Within DFT (r2SCAN), the (010) surface of Fe3Pt4Ga (Pmmm) is found to have a specific surface energy of 2.03 J m⁻².
AsTeS2 (P1) was studied in DD-RSH-CAM with spin-orbit coupling, where its calculated band gap equals 2.21 eV.
intermetallic Ag6ZnIn3 (P21/m, #11) was studied in DFT (r2SCAN), where its magnetization M equals 0.00 μB per atom.
Within r²SCANh, Li2HgSiSe4 (I-42m, #121) is found to have a mean atomic volume of 23.9 Å^3/atom.
Within DFT (r2SCAN), the copper nickel manganese oxide Cu2NiMn3O8 (R-3m, #166) is found to have a bulk modulus K of 177 GPa.
a C2H4O2SeS(010) slab (Pc, #7) was studied in r²SCAN+rVV10, where its specific surface energy equals 0.18 J m⁻².
Within r²SCAN+D4, 1T-iridium ditelluride is found to have an elongation of the equilibrium morphology of 1, a Wulff shape flatness of 2.15, a fractional area of the dominant set of symmetry-equivalent faces on the Wulff polyhedron of 39 %, a mean surface energy of the equilibrium morphology of 0.64 J m⁻², an E_f of a 5 nm nanoparticle of -0.171 eV/atom and an ECS sphericity of 0.84.
Within DFT (r2SCAN), the lithium barium telluride Li2BaTe2 (P-3m1, #164) is found to have a theoretical density of 4.27 g/cc, a ΔE vs. competing phases of 18 meV per atom and a cohesive energy (E_coh) of 3.49 eV/atom.
the scandium vanadium oxide Sc7V9O24 (P1, #1) was studied in r²SCAN+U, where its E_form equals -3.13 eV/atom.
Within hybrid DFT (HSE06), zircon-type lutetium orthovanadate (I41/amd, #141) is found to have a high-frequency dielectric constant of 3.83, a min. optical phonon freq. (Γ point) of 105 cm⁻¹ and a max. Gamma-point phonon frequency (incl. LO/TO splitting) of 995 cm⁻¹.
A neutral vacancy on the Co sublattice in intermetallic FeCo6Al5 (Cmmm, #65) was studied in DFT (r2SCAN), where its change in net spin moment caused by a single vacancy equals 1.06 μ_B.
Within r²SCAN+rVV10, the (10-11) surface of Rb6SBr4 (R-3c) is found to have a specific surface energy of 0.22 J m⁻².
Ag2CdSiSeS3 (Pmn21, #31) was studied in r²SCAN+rVV10, where its mean atomic volume equals 22.6 Å^3/atom.
intermetallic DyNiSn (Pnma, #62) was studied in DFT (r2SCAN), where its modulus of rigidity equals 46 GPa and its elastic modulus (E) equals 120 GPa.
The (001) surface of ZrRhCu2 (I4/mmm) was studied in r²SCAN+rVV10, where its specific surface energy equals 2.27 J m⁻².
intermetallic BaPd5 (P6/mmm, #191) was studied in r²SCAN with the RPA's correction, where its RPA-corrected average energy of a set of vacancies equals 1.24 eV.
a perovskite LaTmO3(121) slab was studied in DFT (r2SCAN), where its specific surface energy equals 1.20 J m⁻².
intermetallic Li2Mg2Cu (R-3m, #166) was studied in DFT (LDA), where its modulus of rigidity equals 25 GPa and its elastic modulus (E) equals 63 GPa.
Within DFT (r2SCAN), S at an interstitial site in intermetallic ErNi4In (F-43m, #216) (remark: 4f moments left out) is found to have a ΔV on adding one S atom of 22.7 Å3 and a Δμ_tot of the cell upon incorporation of a single S atom of 0.00 μ_B.
monazite praseodymium orthophosphate was studied in r²SCAN+rVV10, where its E_form equals -3.31 eV/atom. Experimentally, it has a formation enthalpy of -1983 kJ/mol (powder, 298 K, oxide melt solution calorimetry).
Within DFT (r2SCAN), intermetallic La3Hg (P63/mmc, #194) (remark: the magnetic order is undecided) is found to have a magnetization M of 0.16 μB per atom.
the calcium iridium silicide Ca3Ir4Si4 (I-43m, #217) was studied in DFT (r2SCAN), where its elongation of the equilibrium morphology equals 1, its Wulff shape flatness equals 1, its fractional area of the dominant set of symmetry-equivalent faces on the Wulff polyhedron equals 34 %, its mean surface energy of the equilibrium morphology equals 1.56 J m⁻², its E_f of a 5 nm nanoparticle equals -0.748 eV/atom and its ECS sphericity equals 0.98.
nickel was studied in r²SCAN+rVV10, where its maximum on-site magnetic moment equals 0.81 μ_B, its μ0M equals 0.83 T, its magnitude of the spin polarization at the Fermi level equals 76 % and its energy by which FM order is favored over the best competing order equals 92 meV per magnetic atom. Experiment gives it an ordered moment of 0.6 μB (for Ni, reduced to saturation at 0 K) and a saturation magnetisation of 0.608 T (288 K).
Within DFT (r2SCAN), A15 V3Au is found to have a calculated band gap of 0.00 eV. In experiments on V3Au (Pm-3n), the band gap is 0 eV (A15, a metal, no gap).
Within r²SCAN+rVV10, a neutral Ru vacancy in SrRu2Sb2 (I4/mmm) is found to have a change in net spin moment caused by a single vacancy of 0.00 μ_B.
Within DFT (r2SCAN), the barium rhodium germanide BaRh2Ge2 (I4/mmm, #139) is found to have a modulus of rigidity of 43 GPa and an elastic modulus (E) of 108 GPa.
Within a learned potential, on slabs that it relaxed and DFT didn't, the zinc phosphide Zn7P10 (Fdd2, #43) is found to have a weighted surface energy ⟨γ⟩ from the Wulff construction (slabs optimised with an ML potential, not with DFT) of 0.86 J m⁻², a fractional contribution of the dominant facet family to the Wulff surface area, using MLFF-relaxed rather than DFT-relaxed slabs of 42 %, an equilibrium morphology flatness from MLFF-optimised slabs without DFT re-optimisation of 1.133, an equilibrium morphology elongation (slabs optimised with an ML potential, not with DFT) of 1.21 and an equilibrium morphology sphericity (slabs optimised by ML potential, not by DFT) of 0.93.
Pb2SiS6 (Ibam, #72) was studied in hybrid DFT (HSE06), where its calculated band gap equals 1.66 eV.
Within DFT (r2SCAN), La2Ir2Be (C2/c) is found to have an E_form of -0.66 eV/atom.
Within DFT (r2SCAN), an intermetallic WRu2Zn(210) slab (Fm-3m, #225) is found to have a specific surface energy of 3.09 J m⁻².
Within a hydrogen-like model (on r²SCAN+rVV10's band mass), Na at an interstitial site in CdIn4As4S (R3m, #160) (remark: a hydrogen-like estimate) is found to have a donor level below the CBM of 0.00 eV and a depth ΔE of the deepest defect level from the closer of Ec and Ev of 0.00 eV.
Within HSEsol, cubic potassium tantalum oxide (remark: without LO-TO splitting) is found to have a highest optical phonon frequency at Γ of 546 cm⁻¹. Experiment gives KTaO3 (Pm-3m) a highest zone-centre phonon of 546 cm⁻¹ (single crystal, 300 K, hyper-Raman scattering).